| crystal | space group | system | method | remark | result | experimental value |
|---|---|---|---|---|---|---|
| TiMnRuSn | F-43m | (110) surface, 6.5 Å film | DFT-PBEsol | - | surface energy γ 1.90 J/m2 | - |
| orthorhombic AuIn | Cmcm, orthorhombic | (001) facet, thickness t = 8.5 Å | DFT (r2SCAN) | - | average distance from each atom to its closest neighbor 2.803 Å; slab thickness d between the centres of the outermost atoms 6.480 Å; minimum distance between any two atoms 2.794 Å | - |
| monoclinic ScOF | P21/c | (010) surface, 5.1 Å film | DFT (r2SCAN) | - | ionisation energy 3.97 eV | - |
| K2TeI2Br2 | Fmmm | - | hybrid DFT (HSE06) | - | calculated energy band gap 2.36 eV | - |
| hexagonal AgInTi | P6<sub>3</sub>/mmc, hexagonal | - | r²SCAN+D3(BJ) | - | DOS near E<sub>F</sub> (about ±0.2 eV) 0.880 states/eV per atom | - |
| SrCuNiF6 | C2 | (100) surface, 8.1 Å film | r²SCAN+rVV10 | - | magnetic moment 0.33 μB per atom | - |
| wurtzite InSb | P63mc | - | DFT-PBEsol | - | volume per atom 34.7 Å³ per atom | InSb (F-43m): volume = 33.85 Å³/atom (diffraction) |
| Fe2Pt3Ni | P4/mmm | (110) surface, 7.6 Å film | DFT (r2SCAN) | - | work function Φ 4.99 eV | - |
| tetragonal Ag<sub>4</sub>Ca<sub>5</sub>Zn | P4/mmm, tetragonal | (101) facet, thickness t = 14.3 Å | BEEF-vdW | - | calculated energy band gap 0.00 eV | - |
| tetragonal lanthanum orthovanadate | - | palladium substitutional on vanadium, 1/6 substitution | DFT (r2SCAN) | - | lattice parameter a 7.476 Å; lattice constant c 6.608 Å; mean distance between the dopant and its 4 nearest neighbours 1.860 Å; ΔV/V (per-atom volumes) 1.223 % | - |
| TiTa2Fe3 | P4/mmm | neutral Fe vacancy (14-fold site), 24-atom cell, from the pure elements | DFT (r2SCAN) | doubtful | E<sub>form</sub> 1.81 eV | - |
| triclinic ordered Zr<sub>1.5</sub>Ti<sub>0.5</sub>MoN<sub>3</sub> | P-1, triclinic | neutral molybdenum-on-zirconium antisite (site 2 of 2), 36-atom cell, chemical potentials of the pure elements | MS-B86bl | doubtful: it includes the strain energy of another functional's geometry | E<sub>form</sub> 2.46 eV | - |
| orthorhombic CoGa<sub>5</sub>Ir<sub>6</sub> | Immm, orthorhombic | (001) facet, thickness t = 19.1 Å | DFT (r2SCAN) | doubtful: it includes the strain energy of another functional's geometry | surface energy γ 1.53 J/m2 | - |
| hexagonal iridium monoboride (IrB) | P-6m2, hexagonal | (11-20) facet, thickness t = 7.5 Å | DFT (r2SCAN) | - | average distance from each atom to its closest neighbor 2.123 Å; slab thickness d between the centres of the outermost atoms 5.955 Å; minimum distance between any two atoms 2.048 Å | - |
| orthorhombic S<sub>2</sub>SeY<sub>2</sub> | Immm, orthorhombic | (010) facet, thickness t = 10.7 Å | HSEsol | - | calculated energy band gap 2.85 eV | - |
| tetragonal AuCo<sub>2</sub>Se<sub>4</sub> | I4<sub>1</sub>/amd, tetragonal | neutral gold vacancy, supercell of 28 atoms | HSEsol | - | DOS near E<sub>F</sub> (about ±0.4 eV) 0.328 states/eV per atom | - |